Computed values

With DFT (PBE), we obtain for ZnF2 (space group I-42d) a volume of 25 A^3/atom. Experiment gives ZnF2 (P42/mnm) a volume of 11.55 Å³/atom (diffraction).
Calculations on Pr2SnS5 (space group Pbam) with HSE06 hybrid DFT (remark: 4f levels left out) yield a calculated minimum vertical gap between the valence and conduction bands of 0.72 eV.
With r²SCAN+rVV10, we obtain for CaMnO3 (space group R-3) a theoretical density of 4.18 g/cm³ and an atomisation energy per atom of 5.47 eV atom⁻¹.
With r2SCAN meta-GGA, we obtain for NiMnO2 (space group R-3m) a formation energy from the elements of -1.5 eV atom⁻¹.
Calculations on Na5VO4F2 (space group P2_1) with r2SCAN meta-GGA yield an ion-clamped dielectric constant (r²SCAN) of 2.32.
Calculations on Li2TcBr6 (space group C2/m) with r²SCAN+rVV10 yield a max. atomic moment of 2.18 μB, a magnetic polarization J of 0.00 T and a FM stabilisation energy against the most favourable competing order of -10 meV per magnetic atom.
With PBEsol against the same mixture, we obtain for SrCuAs (space group P6_3/mmc) (compare: mixture) a ΔE vs. competing-phase mixture (PBEsol) of -91 meV per atom.
Calculations on Zn2HfSe4 (space group Cccm) with HSE06 hybrid DFT yield a calculated minimum vertical gap between the valence and conduction bands of 1.29 eV.
With r2SCAN meta-GGA, we obtain for Li3Ca3SbAs2 (space group P-62m) a theoretical density of 3.46 g/cm³, an E_compound − E_competing phases of 4 meV per atom and an atomisation energy per atom of 3.33 eV atom⁻¹.
Calculations on chalcopyrite LiGaSe2 with r2SCAN meta-GGA yield a volume of 23 A^3/atom. In the lab, LiGaSe2 (Pna21) shows a volume of 22.98 Å³/atom (diffraction).
With r2SCAN meta-GGA, we obtain for CaGe2 (space group P-3m1) a volume of 24 A^3/atom.
Calculations on ordered Cd2I2.5Cl0.5 (space group P3m1) with r²SCAN+rVV10 yield a volume of 34 A^3/atom.
Calculations on YAgGe (space group P-62m) with DFT (PBE) yield a net magnetization of 0.0 Bohr magnetons per atom.
Calculations on Mn3ZnP2 (space group P-4m2) with r2SCAN meta-GGA yield a theoretical density of 5.34 g/cm³, an atomisation energy per atom of 3.33 eV atom⁻¹ and a total DOS at the Fermi energy of 0.371 per eV per atom.
Calculations on Tl2Bi2SnS6 (space group P-31m) with r²SCAN+rVV10 yield a formation energy from the elements of -0.5 eV atom⁻¹.
With HSEsol, we obtain for Cs2SnAs2 (space group Ibam) a volume of 39 A^3/atom. Measurements on it find a volume of 39.40 Å³/atom (diffraction).
With r²SCAN+D4, we obtain for LiOH·2H2O (space group Pm) a theoretical density of 1.40 g/cm³ and an E_compound − E_competing phases of 37 meV per atom.
Calculations on K4Cr3F12 (space group P4/mmm) with r²SCAN+U yield a volume of 14 A^3/atom.
With r²SCAN+U, we obtain for CaCeMoO6 (space group P-1) (no spin) a theoretical density of 5.30 g/cm³.
Calculations on LuFe8Co4 (space group I4/mmm) with DFT (PBE) yield a max. atomic moment of 2.55 μB, a magnetic polarization J of 1.83 T, a magnitude of the spin polarisation of the Fermi-level density of states of 61 % and a FM stabilisation energy against the most favourable competing order of 104 meV per magnetic atom.
Calculations on TlSc2F7 (space group C2/m) with HSE06 hybrid DFT yield a calculated minimum vertical gap between the valence and conduction bands of 6.09 eV.
Calculations on BaVO3 (space group Pm-3m) with HSE06 hybrid DFT yield a calculated E_gap of 0.2 eV.
Calculations on Mn15CrO24 (space group R-3) with r²SCAN+U yield a theoretical density of 4.95 g/cm³ and an E_compound − E_competing phases of 2 meV per atom.
With r2SCAN meta-GGA, we obtain for KTlS (space group P6_3/mmc) a theoretical density of 5.36 g/cm³, an E_compound − E_competing phases of 140 meV per atom and an atomisation energy per atom of 2.71 eV atom⁻¹.
Calculations on Sr2CuGa2O7 (space group P-42_1m) with r2SCAN meta-GGA yield a calculated E_gap of 0.6 eV.
Calculations on YOs3B2 (space group P6/mmm) with DFT (PBE) yield a net magnetization of 0.0 Bohr magnetons per atom.
Calculations on BN (space group Imm2) with r2SCAN meta-GGA yield a formation energy from the elements of -1.3 eV atom⁻¹. As measured, BN (phase not stated) has a formation enthalpy of -1.3161 eV/atom (298 K).
With r²SCANh, we obtain for Sr2TiSnO6 (space group Fm-3m) a formation energy from the elements of -3.0 eV atom⁻¹.
Calculations on ordered RbI0.8Br0.2 (space group Amm2) with r2SCAN meta-GGA yield a formation energy from the elements of -1.7 eV atom⁻¹.
With r²SCAN+rVV10, we obtain for Cs3Au5Te4 (space group C2/m) a theoretical density of 7.01 g/cm³ and an atomisation energy per atom of 3.18 eV atom⁻¹.
With r²SCAN+rVV10, we obtain for Cs3Ca2MgBi3 (space group Cmme) a theoretical density of 4.95 g/cm³ and an atomisation energy per atom of 2.63 eV atom⁻¹.
Calculations on LiMgVO4 (space group Cmcm) with r²SCAN+rVV10 yield a net magnetization of 0.0 Bohr magnetons per atom.